Computed values

| crystal | symmetry | case | functional | remark | result | lab value |
|---|---|---|---|---|---|---|
| La3Ga2 | I4/mmm | +1.5% biaxial strain in the (001) plane | WC | - | V/N 27.6 Å³ per atom | - |
| Ir5Ta3 | Amm2, #38 | - | r2SCAN | - | electronic density of states near the Fermi level (within about 0.2 eV) 0.506 states/eV per atom | - |
| NiPdPt8 | P4/m, #83 | - | PBEsol | - | lowest zone-centre optic mode frequency (negative when imaginary) 86.12 cm⁻¹ | - |
| Al3CoCuNi | P3m1, #156 | ε_biax = -0.8% in the (11-20) plane | PBEsol | - | e-ph coupling constant 0.205; 300 K electron mean free path 17.79 nm | - |
| Al2InN3 | Cc, #9 | at the lattice parameters of GaAl2N3 | HSE06 | - | calculated minimum direct band gap 3.963 eV | - |
| aluminium telluride | Cc, #9 | under 0.5 GPa pressure | HSE06 | - | calculated bandgap energy 2.17 eV | Al2Te3 (phase not stated) at ambient pressure: band gap = 2.4 eV |
| KLiSe | P4/nmm, #129 | under 1.5 GPa pressure | PBEsol | doubtful | c-axis κ_lat at 300 K 2.998 W/mK | - |
| Os3RuSe8 | R-3, #148 | - | PET-OMAD-S (machine-learned potential) | - | V/N 17.4 Å³ per atom | - |
| gallium(III) arsenide | P63/mmc, #194 | - | MACE-MPA-0 (machine-learned potential) | - | V/N 19.5 Å³ per atom | GaAs (F-43m): volume = 22.59 Å³/atom (diffraction) |
| tetragonal germania | - | ε_biax = -1% in the (110) plane | r2SCAN | - | unit-cell parameter a 4.400 angstrom; c lattice constant 2.849 angstrom; mass density 6.301 g/cc; mean nearest-neighbour distance 1.870 angstrom; shortest Ge–X distance (X in the first shell) 1.864 angstrom; maximum first-shell Ge–neighbour separation r_max 1.913 angstrom | unstrained GeO2 (P42/mnm): a = 4.396 Å (298 K, X-ray powder diffraction); unstrained GeO2 (α, tetragonal, P42/mnm): density = 6.239 g/cm³ (293 K) |
| AgCNS | C2/c | +4.5% shear strain between [010] and [100] | DD-RSH-CAM | - | calculated minimum direct band gap 4.815 eV | - |
| Ca2Ga3Ru | R-3m, #166 | - | PBEsol | - | E_form -0.44 eV per atom | - |
| CuSTeY | R-3m, #166 | - | vdW-DF2 | without LO-TO splitting | highest phonon wavenumber at q = 0 (without LO–TO splitting) 275 cm⁻¹ | - |
| AuPd4Sn | C2/m, #12 | -0.75% [001] uniaxial strain | HSE06 | without LO-TO splitting | highest phonon wavenumber at q = 0 (without LO–TO splitting) 198 cm⁻¹ | - |
| A15 PtV3 | - | +1.5% [110] uniaxial strain | r2SCAN | - | lowest zone-centre optic mode frequency (negative when imaginary) 87.60 cm⁻¹ | - |
| Pt10GaSn | P-1 | - | r2SCAN+SOC | doubtful: it includes the strain energy of another functional's geometry | mixing energy relative to Pt5Sn and Pt5Ga in the C2/m structure 3.730 meV/atom | - |
| potassium tetrafluorogallate | P4/mmm, #123 | - | PBEsol | doubtful: two programs disagree under PBEsol | directional harmonic mean hole mass ⟨1/mh*⟩⁻¹ 4.356 m0 | - |
| KLaRbTe4Y | P2/m, #10 | ε_biax = -0.8% in the (001) plane | HSE06 | without LO-TO splitting | highest phonon wavenumber at q = 0 (without LO–TO splitting) 168 cm⁻¹ | - |
| AgLa2Rh2 | P2/m, #10 | ε_biax = +1.2% in the (001) plane | r2SCAN | without LO-TO splitting | highest phonon wavenumber at q = 0 (without LO–TO splitting) 165 cm⁻¹ | - |
| InMgNi2 | P63/mmc, #194 | - | HSE06 | doubtful: it includes the strain energy of another functional's geometry | E_form -0.18 eV per atom | - |
| O6PbSeSr | P312, #149 | - | SCAN0 | - | calculated minimum direct band gap 4.101 eV | - |
| Cd3ZnSTe3 | R3m | - | Stillinger-Weber (force field) | - | V/N 30.1 Å³ per atom | - |
| Au5Mn | P-62m, #189 | [0001], [1-100] shear strain component = +6.75% | r2SCAN+rVV10 | - | calculated bandgap energy 0.00 eV | - |
| AuNiS2 | R-3m, #166 | - | SevenNet-l3i5 (machine-learned potential) | - | E_form -0.24 eV per atom | - |